Simulation summary

Formula & Space group & System & Theory & Remark & Result & expt. \\
\hline
cubic calcium ruthenium aluminum oxide Ca$_2$RuAlO$_6$ & Fm-3m & - & LDA & not the ground state & density of states within about 0.4 eV of the Fermi level 0.475 states/eV per atom; spin polarisation near the Fermi level -0.38 %; largest spin moment on one atom 0.244 μB & - \\
In2Ga2S3Se & - & sheet & TPSS & - & mean electron mass 0.22 electron masses & - \\
hexagonal vanadium aluminum carbide V$_3$AlC$_2$ & P6$_3$/mmc & N substitutional on C, substitution level 1/16 & r2SCAN & - & density of states within about 0.4 eV of the Fermi level 0.492 states/eV per atom & - \\
rhombohedral Ge1 Se1 Sn1 Te1 & R3m & (010) facet, slab thickness = 4.2 Å & HSE06 & doubtful: it includes the strain energy of another functional's geometry & surface energy 0.13 J/m² & - \\
FeVO4 & Imma & neutral V vacancy, 24-atom cell & HSE06 & doubtful: the run may have ended in a false, metastable or unconverged electronic or spin state & calculated widest gap near the Fermi level 0.867 eV; calculated gap between filled and empty levels 0.000 eV; net spin moment of the cell 0.000 μB; largest spin moment on one atom 3.550 μB & undoped FeVO4 (phase I, P-1): band gap 2.1 eV \\
Ruddlesden–Popper Sr3Ti2O7 & I4/mmm & - & r2SCAN & - & lattice constant a 3.902 Å; lattice constant c 20.34 Å & a = 3.899, c = 20.315 Å (295 K, powder XRD) \\
rhombohedral tin tantalum selenide Sn$_2$TaSe$_6$ & R-3 & - & rev-vdW-DF2 & - & energy of formation -0.47 eV per atom & - \\
Mg2ZnN2 & I4/mmm & (110) surface, 13.3 Å film & HSE03 & doubtful: it includes the strain energy of another functional's geometry & surface energy 0.62 J/m² & - \\
trigonal scandium zinc oxide Sc$_2$Zn$_2$O$_5$ & P-3m1 & (10-10) facet, slab thickness = 5.5 Å & optPBE-vdW & doubtful: it includes the strain energy of another functional's geometry & surface energy 0.88 J/m² & - \\
orthorhombic barium lead selenide BaPb$_4$Se$_5$ & Immm & (010) facet, slab thickness = 6.2 Å & PET-OMat-S (machine-learned potential) & - & surface energy 0.12 J/m² & - \\
Ca2IrInN & P4/mmm & Rh substituting for Ir, 1 in 6 & PBEsol & - & substitution energy 0.03 eV & - \\
monoclinic niobium platinum sulfide NbPtS$_4$ & P2/m & - & rVV10 & - & density 5.662 g/cm³; mean distance to the nearest neighbour 2.464 Å; mean distance from Pt to its 6 nearest neighbours 2.461 Å; mean distance from Nb to its 6 nearest neighbours 2.505 Å & - \\
TaNbC2 & I41/amd & (101) surface, 8.0 Å film & PET-OMAD-S (machine-learned potential) & - & surface energy 2.45 J/m² & - \\
cubic As1 Pt1 Sb1 & P2$_1$3 & (001) facet, slab thickness = 12.4 Å & HSE06 & - & electron affinity 4.79 eV & - \\
orthorhombic Mg5 S1 Se4 & Immm & As substitutional on S, substitution level 1/7 & HLE16 & - & calculated widest gap near the Fermi level 1.552 eV; calculated gap between filled and empty levels 0.696 eV & - \\
rhombohedral magnesium nickel arsenide Mg$_2$Ni$_3$As & R-3m & Cu substitutional on Ni, substitution level 1/12 & PBEsol & - & density of states within about 0.4 eV of the Fermi level 0.498 states/eV per atom & - \\
trigonal As2 Cs2 K1 Na1 Rb2 & P3m1 & - & PET-OMat-S (machine-learned potential) & - & transverse speed of sound in a polycrystal 1.258 km/s; elastic Debye temperature 120.1 K & - \\
tetragonal Ru-Ir compound RuIr$_4$ & I4/m & (110) facet, slab thickness = 17.1 Å & HSE12 & - & work function 5.02 eV & - \\
tetragonal silver gold vanadium selenide AgAu$_2$VSe$_4$ & P-42m & - & rSCAN & - & volume 28.1 Å³ per atom & - \\
orthorhombic Al1 As4 Ga5 P2 & Pmm2 & Si substitutional on Ga (site 4 of 5), substitution level 1/10 & r2SCAN & - & lattice constant a 3.982 Å; lattice constant b 3.953 Å; lattice constant c 16.62 Å; mean distance from the doped site to its 4 nearest neighbours 2.340 Å; change in volume per atom -0.533 % & - \\
trigonal Ru-Rh compound Ru$_2$Rh & P-3m1 & (0001) facet, slab thickness = 12.8 Å & r2SCAN & - & density of states within about 0.2 eV of the Fermi level 1.197 states/eV per atom & - \\
hexagonal tantalum vanadium nitride Ta$_3$VN$_4$ & P-6m2 & neutral vanadium-on-Ta antisite defect (site 2 of 2), 32-atom cell, μ$_i$ = μ$_i$(pure element) & optB86b-vdW & doubtful: it includes the strain energy of another functional's geometry & defect formation energy 0.05 eV & - \\
Ti-Pt compound TiPt & - & slab cut parallel to the (110) plane, thickness ~8 Å, Au replacing the outermost Pt atoms & r2SCAN & - & density of states within about 0.2 eV of the Fermi level 0.879 states/eV per atom & - \\
monoclinic Au-Zn-Sn compound Au$_8$Zn$_2$Sn & C2/m & (110) facet, slab thickness = 7.7 Å & HSE06 & doubtful: it includes the strain energy of another functional's geometry & surface energy 0.84 J/m² & - \\
Cu2CrSe4 & I-42m & sheet, 1 layer & r2SCAN+rVV10 & - & ionization potential 5.10 eV & - \\
rhombohedral gallium telluride Ga$_7$Te$_{10}$ & R32 & vanadium substitutional on Te (site 4 of 5), substitution level 1/20 & LDA & - & net spin moment of the cell 3 μB; largest spin moment on one atom 2.188 μB & - \\
trigonal Ga8 S5 Se3 & P3m1 & neutral S-on-Se antisite defect (site 3 of 3), 48-atom cell, μ$_i$ = μ$_i$(pure element) & MACE-MPA-0+D3(BJ) (machine-learned potential) & - & defect formation energy -0.37 eV & - \\
Mg2Pd4AuBi & R-3m & (11-20) surface, 6.8 Å film & r2SCAN+SOC & - & work function 4.46 eV & - \\
monoclinic Ge3 La3 Se5 Y5 & Cm & - & r2SCAN & doubtful: it includes the strain energy of another functional's geometry & energy of formation -1.77 eV per atom & - \\
Mo2Ga2C & P63/mmc & - & r2SCAN & - & energy of formation -0.17 eV per atom & - \\
CeRh2Ge2 & I4/mmm & (100) surface, 6.2 Å film & PBEsol & - & work function 3.98 eV & - \\
tetragonal Ta-Rh-Pt compound Ta$_5$Rh$_4$Pt & P4/mmm & (110) facet, slab thickness = 8.0 Å & LDA & - & density of states within about 0.2 eV of the Fermi level 0.980 states/eV per atom & - \\